First-principles data

Within PET-OMat-S+D3(BJ) (machine-learned potential), tetragonal zinc phosphide is found to have a volume of 18.0 Å³ per atom. Experimentally, it has a volume of 18.59 Å³/atom (diffraction). Within MACE-MPA-0 (machine-learned potential), Sc5Al3 (#123) is found to have a volume of 21.0 Å³ per atom. ordered Cs0.75Rb0.25Br (#229) was studied in SCAN, where its volume equals 38.8 Å³ per atom. Zn3InAlTe6 (#146) was studied in PBEsol, where its volume equals 30.2 Å³ per atom. ordered Ir3Sn0.5Ge0.5 (#132) was studied in SevenNet-l3i5 (machine-learned potential) (remark: doubtful: it relaxed to a cell whose proportions differ from the given one's by over 8%), where its volume equals 15.2 Å³ per atom. Within r2SCAN, W3TaB4 (Amm2) (+3% biaxial strain in the (100) plane) is found to have a volume of 11.0 Å³ per atom. SrGeP2O8 (#12) was studied in SOGGA11, where its volume equals 13.7 Å³ per atom. In experiments on SrGeP2O8 (C2/c), the volume is 12.17 Å³/atom (293 K, diffraction). ZrRh4Ga3 (#166) (+2% biaxial strain parallel to (0001)) was studied in r2SCAN, where its volume equals 14.9 Å³ per atom. 3R-molybdenum diselenide (-2% uniaxial strain parallel to [0001]) was studied in r2SCAN+D3(BJ), where its volume equals 20.1 Å³ per atom. Within PBEsol, β1-Cu3Al (+0.75% biaxial strain parallel to (110)) is found to have a volume of 12.2 Å³ per atom. SrSO3 (strontium sulfite) (#11) was studied in r2SCAN, where its volume equals 14.1 Å³ per atom. Hf2TiO (#9) was studied in r2SCAN, where its volume equals 16.0 Å³ per atom.